Calculations on TlAlPAs [Cc] with TM yield an average volume per atom of 24.5 A^3/atom.
With ωB97X, we obtain for Cd₃Sn₃S₂Se₄ [P3̄m1] an average volume per atom of 25.0 A^3/atom.
Calculations on Li₆YLuAs₄ [C2/m] with HISS yield an average volume per atom of 17.1 A^3/atom.
Calculations on AlIn3P3Sb [Pm] (-1.2% uniaxial strain along [100]) with r2SCAN yield an average volume per atom of 26.3 A^3/atom.
With PBEsol+D3(BJ), we obtain for Ba₂ZnH₆ [P3̄m1] (+2.4% biaxial strain in the (0001) plane) an average volume per atom of 12.6 A^3/atom.
With optB88-vdW, we obtain for Nb₂Co [I4/mcm] an average volume per atom of 15.6 A^3/atom.
With r2SCAN, we obtain for Ba₂Zn₂GePb [Amm2] an average volume per atom of 30.4 A^3/atom.
Calculations on NiCu₂Al [P4/mmm] with r2SCAN yield an average volume per atom of 11.6 A^3/atom.
Calculations on L10 FePt [P4/mmm] with MACE-MPA-0 (machine-learned potential) yield an average volume per atom of 14.1 A^3/atom. In the lab, it shows a volume of 13.70 Å³/atom (diffraction).
With vdW-DF2, we obtain for Ga2SeS [P3m1] an average volume per atom of 26.1 A^3/atom.
With PET-OMat-S+D3(BJ) (machine-learned potential), we obtain for Ba₂MgS₂I₂ [I4/mmm] an average volume per atom of 31.2 A^3/atom.
Calculations on B2 PdCu [Pm3̄m] with LDA yield an average volume per atom of 12.6 A^3/atom. When it is measured, the volume is 13.34 Å³/atom (diffraction).